{"compound": "HfTiZr2O8", "space_group": "I-42m", "system": "+0.75% biaxial strain in the (001) plane", "method": "DFT-r2SCAN", "volume [Å3/atom]": 11}
{"compound": "face-centered cubic Pd", "method": "DFT-r2SCAN", "volume [Å3/atom]": 15, "observed": "volume = 14.75 Å³/atom (diffraction)"}
{"compound": "Fe₂Pt₃", "space_group": "No. 166", "system": "-1% biaxial strain in the (0001) plane", "method": "DFT (LDA)", "strain along the (0001) plane normal [%]": 2.365}
{"compound": "Pb₂SeTe", "space_group": "No. 156", "method": "PET-OMat-S (machine-learned potential)", "softest optical mode frequency at q = 0 (negative if unstable) [cm-1]": 29.37}